Formula, Space group, System, Method, Remark, Valence band maximum below the vacuum level [eV], experiment
MgCd4O5(1 1 0) slab, #139, slab thickness = 9.3 Å, DFT (r2SCAN), -, 4.77, -
CdHgS2(1 1 0) slab, #122, slab thickness = 6.2 Å, optB88-vdW, -, 5.80, -
monoclinic double perovskite Sr2ScNbO6(0 1 0) slab, -, slab thickness = 5.7 Å, HSE03, -, 5.65, -
Mo2S3Te, -, two-dimensional (2D) nanosheet, r2SCAN+rVV10, doubtful, 6.18, -
MgTl2SiTe4, I-42m, "(100) surface, 8.3 Å film", DFT-LDA, -, 5.61, -
Mg2Cd2Se3Te(11-20) slab, #160, slab thickness = 6.5 Å, DFT (PBEsol), -, 5.61, -
GaAl4As5, I-4m2, "(100) surface, 6.0 Å film", DFT-LDA, -, 5.37, -
SrCaMgAsSb, Cmc21, "(100) surface, 9.0 Å film", HLE16, -, 4.23, -
Sc4N2Se3, C2/m, "(010) surface, 5.5 Å film", DFT (r2SCAN), -, 4.43, -
Rb4SSe, P4/mmm, "(101) surface, 9.0 Å film", DFT (r2SCAN), -, 3.08, -
zirconium disulphide(0 0 1) slab, #227, slab thickness = 7.7 Å, DFT-LDA, -, 5.96, "ZrS2 (P-3m1): ionisation energy 6.9 eV (single crystal, (001) face, photoemission threshold)"
LiAgMoO4, I-4, "(100) surface, 7.6 Å film", DFT (r2SCAN), -, 7.06, -
InGaWO6(1 0 0) slab, #113, slab thickness = 4.7 Å, r2SCAN+rVV10, -, 7.74, -
Na2SrO2, P-3m1, "(11-20) surface, 9.4 Å film", TM, -, 3.61, -
GeGaSbSe, #156, "two-dimensional (2D) nanosheet, 1-layer-thick film", optB86b-vdW, doubtful, 5.01, -
AgNiO2, C2/m, "(100) surface, 5.2 Å film", DFT (PBEsol), -, 5.24, -